Compound & Symmetry & Case & Functional & Remark & Result & experimental value \\
\hline
Sr2MgAu4Ge3 & C222 & - & HSE & - & near-Fermi-level density of states (DOS, window half-width ≈ 0.4 eV) 0.341 states/eV per atom & - \\
trigonal Au2Cu4Sn3Bi3 & P3m1, no. 156 & neutral boron interstitial, 36-atom simulation cell, with respect to the elemental phases & r²SCAN & doubtful & E_form 2.40 eV & - \\
tetragonal LaAg2Sn2 & P4/nmm, no. 129 & - & PET-OMAD-S (machine-learned potential) & - & K_0 74 GPa & - \\
(010) orthorhombic Sc3CoCu2 surface & Cmmm, no. 65 & 13.4 Å thick layer & r²SCAN & - & work function 3.59 eV & - \\
orthorhombic TiNbO4 & Pmma, no. 51 & neutral oxygen vacancy (next to 3 Ti), supercell of 24 atoms & r²SCAN & - & near-Fermi-level density of states (DOS, window half-width ≈ 0.4 eV) 0.323 states/eV per atom; DOS spin polarization near E_F 69.91 %; net μ_spin per cell 3.972 μ_B; max. atomic spin moment m_s 0.439 μ_B & - \\
tetragonal MgSc5Pt4 & P4/mmm, no. 123 & - & GGA-PBEsol & - & formation energy -0.99 eV per atom & - \\
(0001) hexagonal CaY3 surface & P6_3/mmc, no. 194 & 11.4 Å thick layer & r²SCAN & - & work function 3.14 eV & - \\
tetragonal KCuSiC & P4mm, no. 99 & - & v2-sregTM & - & computed band-gap energy 0.44 eV & - \\
V4Cr2Mn3 & P-3m1 & (10-10) surface, 13.9 Å film & GGA-PBEsol & - & work function 4.22 eV & - \\
monoclinic AlB2P2As & C2, no. 5 & - & HSE & - & a-axis lattice constant 10.78 Å; lattice parameter b 4.937 Å; c lattice constant 7.003 Å; mass density 3.456 g/cm^3; avg. NN distance r_NN 2.069 Å; β angle of the conventional unit cell 106.9 degrees & - \\
triclinic Sn5Ge3Si6 & P1, no. 1 & neutral germanium-on-silicon antisite (next to 1 Ge and 3 Sn), supercell of 28 atoms & HSE & - & computed widest gap in the density of states around E_F 0.567 eV; computed HOMO-LUMO energy gap ΔE_HL 0.567 eV & - \\
ErTiSi & P4/nmm & (001) surface, 7.5 Å film & PBEsol+DMFT & - & max. long-lived d moment (PM state) 0.367 μ_B; largest instantaneous d-shell moment m_inst 1.656 μ_B; mass enhancement m*/m 1.356 & - \\
Ti5WGe2Si2 & Cmmm & (100) surface, 5.3 Å film & GGA-PBEsol & - & near-Fermi-level density of states (DOS, window half-width ≈ 0.2 eV) 1.010 states/eV per atom & - \\
(010) monoclinic Ca3Al2Ge4 surface & C2/m, no. 12 & 8.2 Å thick layer & SOGGA & doubtful & work function 3.50 eV & - \\
hexagonal PbO & P6_3mc, no. 186 & - & MACE-MPA-0 (machine-learned potential) & doubtful: it includes the strain energy of another functional's geometry & formation energy -1.19 eV per atom & PbO (litharge, P4/nmm): formation enthalpy -217.3 kJ/mol (298 K) \\
(010) orthorhombic Rh2AgZn3 surface & Cmmm, no. 65 & 6.3 Å thick layer & PBEsol+DMFT & - & max. long-lived d moment (PM state) 0.034 μ_B; largest instantaneous d-shell moment m_inst 1.038 μ_B; mass enhancement m*/m 1.097 & - \\
LaAgInGa & F-43m & (110) surface, 5.0 Å film & WC & doubtful: it includes the strain energy of another functional's geometry & surface energy 0.96 J/m2 & - \\
rhombohedral AgBr3 & R-3m, no. 166 & - & SCAN+rVV10 & - & computed band-gap energy 0.46 eV & - \\
tetragonal MgHgPbSiP4 & I-4, no. 82 & - & LDA & - & Θ_D (elastic) 277.4 K & - \\
trigonal VCo2NiSi5 & P3m1, no. 156 & indium-on-silicon substitution (site 1 of 5), 1 out of 20 & r²SCAN & - & near-Fermi-level density of states (DOS, window half-width ≈ 0.4 eV) 0.296 states/eV per atom & - \\
CaGeO3 wollastonite & - & - & r2SCAN+rVV10 & doubtful: it includes the strain energy of another functional's geometry & formation energy -2.57 eV per atom & formation enthalpy -1280 kJ/mol (298 K, thermochemical tables) \\
tetragonal BaTiNiAs2 & I-4m2, no. 119 & neutral nickel-on-titanium antisite, 25-atom simulation cell, with respect to the elemental phases & r2SCAN+rVV10 & - & E_form 2.03 eV & - \\
rhombohedral Sr2IrCo & R3m, no. 160 & - & vdW-DF2 & - & magnetization M 0.38 μB per atom & - \\
(100) tetragonal Ir3Zn surface & I4/mmm, no. 139 & 3.8 Å thick layer & r²SCAN & - & surface energy 2.36 J/m2 & - \\